Calculated properties

β-manganese dioxide (space group P4₂/mnm, #136), (100)-oriented surface, slab thickness = 6.7 Å by PW91 (remark: not the ground state) => net magnetic moment 1.0 μB per atom
Ir2Ni, (0001) film, about 13 Å thick ({111} on the underlying cubic axes), with Rh for the outermost Ir by DFT-PBE => mean distance to the nearest neighbour 2.572 Å, height between the outermost atoms 10.47 Å, distance from a replaced site to the nearest atom of the rest of the film 2.557 Å
WC-type molybdenum mononitride, (112̄0)-oriented surface, slab thickness = 8.6 Å by DFT-PBE => work function 4.3 eV [lab value: MoN (phase not stated): work function 5.33 eV (capacitor top electrode material)]
Zr2Ir (space group I4/mcm) by DFT-r2SCAN => volume 20 Å³ per atom
Ta₂WMo₂ (space group Fmmm, #69), (010)-oriented surface, slab thickness = 9.1 Å by DFT-PBEsol => density of states within about 0.2 eV of the Fermi level 0.785 states/eV per atom
rutile germanium dioxide, (101)-oriented surface, slab thickness = 7.3 Å by HSE06@PBE => theoretical band gap 3.5 eV [lab value: bulk GeO2 (rutile, P42/mnm): band gap 4.68 eV (10 K, optical absorption)]
wurtzite magnesium telluride (space group P6₃mc, #186), P-for-Te substitution, substitution level 1/18 by DFT-PBE (remark: doubtful: it includes the strain energy of another functional's geometry) => substitution energy 2.1 eV
Al₅P₄As (space group R3m, #160) by DFT-r2SCAN => hole mass (harmonic mean over directions) 0.386 m_e